Calculated properties

According to PBEsol, the neutral S vacancy (next to 1 Pt and 2 Sn) in a sheet of PtSn2S6 (cell size N_atoms = 27) (remark: doubtful) has a valence band maximum below the vacuum level of 5.5 eV.
At the rev-vdW-DF2 level, the (10-10) face of In3PdRh2Y3 [P-62m] (t_film = 12.9 Å) shows a work function φ of 3.6 eV.
At the WC level, Al4CaBaO8 [Pm] (remark: doubtful) shows a directional harmonic mean hole mass ⟨1/mh*⟩⁻¹ of 2.594 mₑ.
As measured, IrV (P4/mmm) has a volume of 14.00 Å³/atom (diffraction). According to SevenNet-0 (machine-learned potential), IrV [C2/m] has a mean atomic volume of 14 Å³/atom.
According to PBEsol, Cu2VTa3 [Amm2] has an electronic DOS in a window of about ±0.4 eV centered on the Fermi energy of 0.798 states/eV per atom and an E_mix (ref. V2Cu and Ta2Cu, both Fmmm) of 28.90 meV/atom.
As measured, CuBS2 (I-42d) has an optical gap of 3.61 eV (at an unstated temperature, by diffuse reflectance, on a powder). According to WC, chalcopyrite CuBS2 has a computed widest band gap in the vicinity of the Fermi level of 1.832 eV and a computed gap between the highest occupied and lowest unoccupied levels of 1.832 eV.
At the PBEsol level, neutral As on the Ga site (site 1 of 6) in Ga6InP2As5 [Cm] (28-atom supercell, referenced to the pure elements) shows a formation energy E_f of 2.1 eV.
According to BEEF-vdW, Co2WSi2 [Fmmm] has an electronic DOS in a window of about ±0.4 eV centered on the Fermi energy of 0.755 states/eV per atom.
According to r²SCAN+SOC, neutral Ag on the In site in In2Ag6Au [C2/m] (cell size N_atoms = 36) has an electronic DOS in a window of about ±0.4 eV centered on the Fermi energy of 0.274 states/eV per atom.
At the HSE06 level, the (1 0 0) face of HfFeMnSi2 [I-4m2] (t_film = 7.4 Å) shows a computed band gap Eg of 0.0 eV.
According to HSE06, a neutral C interstitial defect in ZnSr [Pnma] (strontium-rich, 32 atoms/cell) (remark: doubtful: it includes the strain energy of another functional's geometry) has a formation energy E_f of 1.8 eV.
According to r²SCAN, Ga substituting for Co (site 1 of 2) in Sc4FeCo3 [I4/mmm] (1 in 12) has an electronic DOS in a window of about ±0.4 eV centered on the Fermi energy of 0.494 states/eV per atom.
At the sX-LDA level, the (1 0 0) face of CrCuSr2O3S [P4/nmm] (t_film = 9.7 Å) shows a computed band gap Eg of 2.0 eV.
At the PBEsol+DMFT level, L12 PtMn3 shows a largest paramagnetic-state d-shell local moment at long times of 3.769 μB and a max. d-shell μ_inst of 3.886 μB.
At the HISS level, the (1 1 0) face of ordered Sr0.5Ca1.5Zn [P4mm] (t_film = 7.9 Å) shows a computed band gap Eg of 0.0 eV.
According to r²SCAN, the (1 1 0) face of GaFeZr4 [P4/mcc] (t_film = 9.1 Å) has a computed band gap Eg of 0.0 eV.